First-principles data

1. α-cristobalite GaPO₄ (110) surface, film 5.0 angstroms in thickness: PET-MAD-S 1.6 (machine-learned potential) surface energy 0.61 J/m²
2. Bi1 La4 Sb3 in Pm3̄m, cubic, neutral Bi antisite on the Sb site (Bi(Sb)), 32-atom supercell, referenced to the pure elements: r2SCAN formation energy 0.44 eV
3. Hf1 O4 Ti1 (100) surface in P4̄2₁m, tetragonal, film 7.0 angstroms in thickness: LDA calculated smallest direct gap 2.667 eV
4. Nb3W in Fm-3m, In substituting for W, 1 in 8: PBE density of states within about 0.4 eV of the Fermi level 0.978 states/eV per atom
5. Pt4 S1 Se3 Te4, atomically thin sheet: HSE06@PBE calculated band gap 1.41 eV
6. Cs4 F1 N1 (010) surface in C2/m, monoclinic, film 4.5 angstroms in thickness: PBE mean distance to the nearest neighbour 2.731 Å, distance between the film's outermost nuclei 2.902 Å, shortest distance between two atoms 2.710 Å
7. Mo1 N2 Ti1 (112̄0) surface in P6₃/mmc, hexagonal, film 4.3 angstroms in thickness: PBE density of states within about 0.2 eV of the Fermi level 0.782 states/eV per atom
8. B2 WMo (110) surface, film 4.5 angstroms in thickness: PBE surface energy 2.88 J/m²
9. Mg1 O1, (110)-oriented slab, thickness ~10 Å, Zn replacing the outermost Mg atoms: PBE ionization energy 5.69 eV
10. FeI3 in P-31m, neutral I interstitial, 24-atom cell, Fe-rich: rev-vdW-DF2 formation energy 1.79 eV
11. K1 La1 O6 Ti2 in Amm2, orthorhombic, N atom occupying an O lattice site (N(O)) (site 3 of 3), substituted fraction x = 1/18: PBE net spin moment of the cell 1 μB
12. O4 Ti1 Zr1 (001) surface in P2/c, monoclinic, film 12.7 angstroms in thickness: WC calculated smallest direct gap 2.204 eV; vs observed: bulk O4 Ti1 Zr1 (alloy, Pbcn): band gap = 3.65 eV (diffuse reflectance at room temperature)